| compound | symmetry | measured | functional | incompressibility [GPa] |
|---|---|---|---|---|
| Ba3Ti3O6(BO3)2 | P31m | - | r2SCAN | 120 |
| PtAs2 | Pa-3 | bulk modulus = 224 GPa (cubic pyrite, powder, synchrotron X-ray diffraction in diamond anvil cell) | r2SCAN+rVV10 | 159 |
| NaLi$_4$F$_5$ | R$\bar{3}$m | - | r2SCAN | 71 |
| MgAuAl | P$\bar{6}$2m | - | r2SCAN | 87 |
| Mg$_4$NiO$_5$ | I4/m | - | r2SCAN+U | 174 |
| Li$_2$BeZnSb$_2$ | I$\bar{4}$2d | - | r2SCAN | 54 |
| MgPdGa$_2$ | Cmcm | - | r2SCAN | 93 |
| RbNaO | P4/nmm | - | PBE | 33 |